First-principles data

| Crystal | Space group | Case | experiment | Method | Remark | Result |
|---|---|---|---|---|---|---|
| Ru3GaGe2 | No. 191 | - | - | HSE06 | doubtful | average DOS within approximately ±0.2 eV of the Fermi level 0.590 states/eV per atom |
| Ba2NiI | No. 11 | - | - | PET-OMat-S (machine-learned potential) | - | softest optical mode frequency at q = 0 (negative if unstable) 18.70 cm⁻¹ |
| WCrS6 | No. 129 | - | - | PBEsol | - | average DOS within approximately ±0.4 eV of the Fermi level 0.681 states/eV per atom; degree of spin polarisation around E_F 14.66 %; maximum local spin moment 0.333 Bohr magnetons |
| TiSn2Se6 | No. 148 | - | - | r²SCAN+D3(BJ) | - | mean atomic volume 25.1 Å³ per atom |
| Cd4S2SeTe | No. 156 | - | - | PET-MAD-S 1.6 (machine-learned potential) | - | heat of formation -0.72 eV atom⁻¹ |
| Be8HfTi3 | Fmmm | - | - | r²SCAN | - | calculated E_gap 0.00 eV |
| Hf3Co2Ni2Si5 | No. 25 | - | - | PBEsol | - | mean atomic volume 15.0 Å³ per atom |
| Hf6AlGaN2 | Amm2 | +0.8% uniaxial strain along [001] | - | r²SCAN | - | a-axis lattice constant 8.736 angstrom; lattice parameter b 3.308 angstrom; lattice parameter c 11.38 angstrom; density 12.08 g/cm3; nearest-neighbor distance averaged over all atoms 2.353 angstrom; minimum distance from Hf to its nearest neighbors 2.236 angstrom |
| H4MnO2Cl2 | C2/m | - | - | PBEsol | not the ground state; doubtful | CBM effective mass 2.23 m₀ |
| NbPt3S8 | No. 164 | +3.6% equibiaxial strain in (0001) | - | HSE06+D3(BJ) | - | average DOS within approximately ±0.4 eV of the Fermi level 0.153 states/eV per atom |
| SnNbSe4 | No. 12 | - | - | r²SCAN+rVV10 | - | reflectivity at 589 nm 31.20 %; refractive index at 589 nm 2.390; k at 589 nm 1.550; refractive index at 193 nm 1.748; k at 193 nm 2.325 |
| CoNi4Al5 | P3m1 | - | - | HSE06 | doubtful: it includes the strain energy of another functional's geometry | heat of formation -0.20 eV atom⁻¹ |
| FeCoAl4O8 | No. 216 | - | - | PBEsol | not the ground state | softest optical mode frequency at q = 0 (negative if unstable) 189.4 cm⁻¹ |
| sodium hydride (NaH) | No. 186 | using the AgH cell parameters | - | HSE06 | - | calculated E_gap 5.24 eV |
| dilithium oxide (Li2O) | No. 136 | - | - | DD-PBE0 | - | calculated minimum vertical band gap 6.658 eV |
| YIn2AlN4 | No. 123 | - | - | PBEsol | doubtful: the gap is so narrow that the bands may be inverted | harmonic average of the effective mass of holes over crystal directions 0.438 m₀ |
| CuAgHgSnTe4 | I-4 | +2.25% biaxial strain in the (001) plane, other dimensions held | - | r²SCAN | - | E_strained − E_unstrained 9.430 meV/atom; direction-averaged in-plane stress σ_ip (positive for tension) 2.069 GPa |
| C3H3N7S3 | No. 2 | - | - | r²SCAN+rVV10 | doubtful | CBM effective mass 1.38 m₀ |
| Sr6As3P | Cm | - | - | LDA | - | CBM effective mass 0.16 m₀ |
| LaY4 | No. 166 | - | - | HSE06 | - | mean atomic volume 34.5 Å³ per atom |
| MgP2 | No. 64 | - | - | SevenNet-l3i5 (machine-learned potential) | - | polycrystalline shear modulus in the Voigt-Reuss-Hill approximation 25.68 GPa; VRH Young's modulus 67.47 GPa; Poisson's ratio (Hill) 0.314; longitudinal sound speed in the polycrystalline material 6.139 km s⁻¹; speed of sound (shear waves, polycrystal) 3.200 km s⁻¹; Debye temperature Θ_D from the average sound velocity 399.2 K |
| C20H12N4S4 | No. 15 | at a pressure of 3 GPa | C20H12N4S4 (C2/c) at ambient pressure: volume 11.37 Å³/atom (293 K, diffraction) | PET-OMat-S+D3(BJ) (machine-learned potential) | - | mean atomic volume 9.5 Å³ per atom |
| SiN2 | No. 205 | uniaxial strain ε = -1.2% along [001] | - | HSE12 | - | calculated E_gap 7.41 eV |
| CdI2-type silicon(IV) sulfide | - | +2.25% [0001]/[1-100] shear strain | - | LDA | - | E_strained − E_unstrained 0.329 meV/atom; shearing stress (τ) 0.238 GPa |
| Zr4C2PSe | No. 187 | - | - | vdW-DF-cx | - | average DOS within approximately ±0.2 eV of the Fermi level 0.383 states/eV per atom |
| Pd2CuSn | Pmmm | at 4 GPa | - | optB86b-vdW | doubtful: it includes the strain energy of another functional's geometry | ΔH relative to P4/mmm 28.76 meV/atom |
| TaCoAgAl | No. 216 | - | - | MACE-MPA-0 (machine-learned potential) | - | c11 170.5 GPa; c12 182.9 GPa; c44 41.92 GPa |
| BaGaGeF | No. 129 | - | - | SG4 | doubtful | average DOS within approximately ±0.2 eV of the Fermi level 0.104 states/eV per atom |
| Cu2HgSnS3Te | No. 8 | +3.6% [001]/[010] shear strain | - | PET-OMat-S (machine-learned potential) | - | E_strained − E_unstrained 2.278 meV/atom; shearing stress (τ) 0.856 GPa |
| Co6CuNi5 | No. 71 | - | - | MACE-MPA-0 (machine-learned potential) | - | polycrystalline shear modulus in the Voigt-Reuss-Hill approximation 105.1 GPa; VRH Young's modulus 270.5 GPa; Poisson's ratio (Hill) 0.287; longitudinal sound speed in the polycrystalline material 6.286 km s⁻¹; speed of sound (shear waves, polycrystal) 3.436 km s⁻¹; Debye temperature Θ_D from the average sound velocity 512.2 K |
| PbTiTeO6 | P-6c2 | - | - | PBEsol | - | mean atomic volume 14.0 Å³ per atom |
| ZrSiSe4 | No. 141 | - | - | HSE06 | - | c33 203.1 GPa; c44 37.85 GPa; Poisson's ratio (Hill) 0.291; longitudinal sound speed in the polycrystalline material 4.947 km s⁻¹; speed of sound (shear waves, polycrystal) 2.684 km s⁻¹; Debye temperature Θ_D from the average sound velocity 306.0 K |